First-principles data

Ta2CuAgAl2 (C2/m)
functional: DFT-PBEsol
computed band gap: 0.00 eV

NaBiS2 (R-3m), in the NaDyS2 lattice
functional: DFT-r2SCAN
computed band gap: 1.89 eV
experiment: NaBiS2 (alloy, Fm-3m): band gap = 1.4 eV (nanostructure, optical absorption)

alpha-As2Te3 (C2/m)
functional: HSE06+D3
computed band gap: 0.75 eV
experiment: band gap = 0.46 eV (alpha, monoclinic)

La3YTeSe3At4 (Cm)
functional: r2SCAN+D3(BJ)
computed band gap: 2.24 eV

Zr2TiSSe5 (Cm), 1 GPa
functional: BEEF-vdW
remark: doubtful: the gap is so narrow that the bands may be crossed or inverted
computed band gap: 0.09 eV

wolframite InTaO4 (P2/c), +0.5% uniaxial strain parallel to [010]
functional: HISS
computed band gap: 6.21 eV

BiAlF6 (R-3)
functional: DD-r2SCANH+SOC
computed band gap: 8.92 eV

PtNi (R-3m), on the lattice of CuNi
functional: DFT (LDA)
computed band gap: 0.00 eV
experiment: unstrained Pt0.5Ni0.5 (alloy, disordered fcc, Fm-3m): band gap = 0 eV (a metal, no gap)

PdSeO3 (P2_1/m), under biaxial strain of -2.4% in the (001) plane
functional: r2SCAN+rVV10
computed band gap: 1.19 eV
experiment: PdSeO3 (P21/m): optical gap = 2.71 eV (nanostructure, 2 layers, UV-vis absorption)

Sr2GeO4 (P2_1/m), 4 GPa
functional: DFT-HSE06
computed band gap: 5.66 eV

1T-SnS2, under biaxial strain of -1.6% in the (10-10) plane
functional: r2SCANh
computed band gap: 2.37 eV
experiment: unstrained SnS2 (hexagonal, P-3m1): band gap = 2.3 eV

β-BaZrP2O8
functional: DFT-HSE06
remark: doubtful: two programs disagree under PBEsol
computed band gap: 5.77 eV

ordered In0.8Ga0.2P (R3m), in the In4GaAs5 lattice
functional: GW (G0W0 from r2SCAN)
computed band gap: 0.70 eV
experiment: unstrained In0.8Ga0.2P (alloy, F-43m): band gap = 1.54 eV (single crystal, 300 K, direct, absorption)

MgCd2WO6 (R3), 5 GPa
functional: DFT-HSE06
computed band gap: 4.10 eV

Heusler TaRu2Al (Fm-3m)
functional: PBEsol+DMFT
computed band gap: 0.00 eV

Pb2CuAuO4 (P4/mmm)
functional: optB86b-vdW
computed band gap: 0.00 eV

BaRhAsO6 (P312)
functional: HISS
computed band gap: 2.41 eV

GaY2ScN4 (Cm)
functional: DD-PBE0
computed band gap: 1.60 eV

Cs2RbTlPd2S4 (Cm), [001], [010] shear strain component = +3.38%
functional: DFT-HSE06
computed band gap: 2.18 eV

VRh2Ag (Ama2)
functional: DFT-r2SCAN
computed band gap: 0.00 eV

α-WO3 (P4/ncc), +3% uniaxial strain parallel to [110]
functional: DFT-HSE06
computed band gap: 1.70 eV
experiment: unstrained WO3 (phase not stated): band gap = 2.7 eV (indirect, approximate)

CdGa2O4 (P-42m), +1.2% biaxial strain in the (001) plane
functional: r2SCAN+D4
computed band gap: 2.01 eV
experiment: unstrained CdGa2O4 (Fd-3m): band gap = 3.5 eV (powder, diffuse reflectance)

ordered Cd0.4Mg0.6S0.4Te0.6 (R3m), +2% biaxial strain parallel to (0001), zero out-of-plane strain
functional: DFT-HSE06
computed band gap: 1.50 eV

RbCsMgBrCl3 (I4mm)
functional: r2SCAN+D3(BJ)
computed band gap: 5.31 eV

Cd3SeTe2 (P3m1)
functional: mBJ
computed band gap: 1.42 eV

Ba3Sr3P3ICl2 (Cm)
functional: DFT-HSE06
computed band gap: 2.13 eV

Sr2Zn3O5 (Immm)
functional: DFT-PBEsol
computed band gap: 0.53 eV

LiY2AuO2Te2 (P-4m2)
functional: DFT-HSE06
computed band gap: 1.38 eV

Hg4Se3Te (Cm), on the lattice of Cd4Se3Te
functional: BEEF-vdW
computed band gap: 0.00 eV

BTe (P-3m1)
functional: CAM-B3LYP
computed band gap: 4.98 eV

alpha-cristobalite GaPO4
functional: DFT-HSE06
computed band gap: 6.61 eV
experiment: GaPO4 (P3121): band gap = 7.1 eV

Ca3PbGa4O10 (P1)
functional: DFT-r2SCAN
computed band gap: 2.57 eV